crystal & symmetry & functional & remark & result & lab value \\
\hline
CrMgO$_{2}$ & #166 & DFT-PBE & not the ground state & N(E$_{F}$) 0.647 states/eV per atom; average band velocity magnitude at E$_{F}$ 2.616 10⁵ m/s; DOS spin polarization near E$_{F}$ 23.18 %; largest atomic spin magnetic moment 2.447 μB & - \\
L12 Co$_{3}$Ta & - & DFT-PBE & - & atomic volume 12.1 Å^3/atom & volume = 12.36 Å³/atom (diffraction) \\